ScSb₄Te₂ (R3̄m)
functional: r2SCAN+D4
compression modulus: 37 GPa

ordered In₀.₅Al₀.₅O (R3̄m)
functional: r2SCAN
compression modulus: 168 GPa

Ba₂CoSbO₆ (C2/m)
functional: r2SCAN+U
compression modulus: 119 GPa

Li₈TaO₆ (P1̄)
functional: r2SCAN
compression modulus: 106 GPa

LiNbO3-type MgTiO3 (R3c)
functional: PBEsol
compression modulus: 171 GPa
lab value: MgTiO3 (R-3): bulk modulus 161 GPa (single crystal, high-pressure single-crystal X-ray diffraction)

CsHgBr3 (Pm-3m)
functional: r2SCAN+rVV10
compression modulus: 31 GPa

HgTe₇ (P3₁21)
functional: r2SCAN+rVV10
compression modulus: 23 GPa

Hf₂ZrNbWC₅ (P6₃mc)
functional: r2SCAN
compression modulus: 285 GPa

Na₂Li₂Mg₂Sn₆B₉N₉Se₁₆ (P6̄m2)
functional: r2SCAN+rVV10
compression modulus: 56 GPa

Ti₃₆SnSi₁₇N₁₈ (P6̄m2)
functional: PBEsol
compression modulus: 193 GPa

Ni₃Ga₃Si₄ (Im3̄m)
functional: r2SCAN
compression modulus: 143 GPa

Hf₅Pt₂Cu₃In₃Sn₂ (P6₃mc)
functional: r2SCAN+rVV10
compression modulus: 125 GPa